At the PET-OMAD-S (machine-learned potential) level, AgCuSn (I4/mmm) (remark: without LO-TO splitting) shows a highest Γ-point phonon frequency of 182 cm^-1.

According to DFT-PBEsol, CaY$_2$CrO$_6$ (R-3) (at 8 GPa) has a near-Fermi-level density of states (DOS, window half-width ≈ 0.2 eV) of 0.530 states/eV per atom, a spin polarisation of the electronic states near the Fermi level of 100 % and a highest spin moment of any atom of 1.826 Bohr magnetons.

At the HSEsol level, CaFeO2 (P4/mmm) shows a net magnetization of 0.98 μB/atom.

At the AM05 level, TaNbO5 (Pmc21) (remark: doubtful) shows an electron effective mass m* of 0.72 m_e.

In the lab, Ni (fcc, Fm-3m) shows an ordered moment of 0.6 μB (for Ni, 0 K, neutron diffraction). According to DFT-PBE, Ni (Fm-3m) (spins ferromagnetic) has a near-Fermi-level density of states (DOS, window half-width ≈ 0.4 eV) of 1.489 states/eV per atom, a spin polarisation of the electronic states near the Fermi level of -65.33 % and a highest spin moment of any atom of 0.656 Bohr magnetons.

At the HSE06@PBE level, Sn$_2$GeSTe$_2$ (P3m1) (remark: doubtful: the step to a band edge, which was taken from another method's bands, may not hold here) shows a calculated energy band gap of 0.32 eV.

According to vdW-DF-cx, In$_3$AlGa$_2$P$_6$ (P31m) has an electron effective mass m* of 0.14 m_e.

At the WC level, Na$_2$TiWO$_6$ (P4/mmm) shows a formation enthalpy of -2.58 eV atom⁻¹.

According to LDA (VWN), a 2D form of MoTe$_2$ (+3% uniaxial strain along a shortest lattice vector) (remark: doubtful) has a near-Fermi-level density of states (DOS, window half-width ≈ 0.2 eV) of 0.153 states/eV per atom.

At the DFT (r2SCAN) level, HgZnSTe (R3m) (at 6 GPa) shows an average volume per atom of 24.8 Å³/atom.

According to DFT-PBE, MgCdHg$_4$O$_6$ (P3m1) (remark: doubtful: it includes the strain energy of another functional's geometry) has a formation enthalpy of -0.70 eV atom⁻¹.

At the DFT-PBEsol level, BaNbIr6Si4 (P6/mmm) (remark: doubtful) shows a near-Fermi-level density of states (DOS, window half-width ≈ 0.4 eV) of 0.610 states/eV per atom.

As measured, MgZn2O3 (alloy, P63mc) has a band gap of 3.99 eV (film, optical transmission). According to PBE0@PBE, MgZn$_2$O$_3$ (Cmc2$_1$) (Cmc21 order with 33% unlike pairs) has a calculated energy band gap of 3.81 eV.

According to MACE-MPA-0 (machine-learned potential), Li$_6$CdZn (R-3m) (-1.2% biaxial strain in the (0001) plane) has a total energy per atom referenced to zero strain of 0.797 meV per atom and an average in-plane stress (σ$_{xx}$ + σ$_{yy}$)/2 (tensile > 0) of -0.612 GPa.

At the DFT-PBEsol level, CdZn2S2Se (P3m1) shows an average volume per atom of 22.1 Å³/atom.

According to mBJ, BaSrZr$_2$O$_6$ (Cmcm) (+1.6% biaxial strain in the (001) plane) has an electron effective mass m* of 0.71 m_e.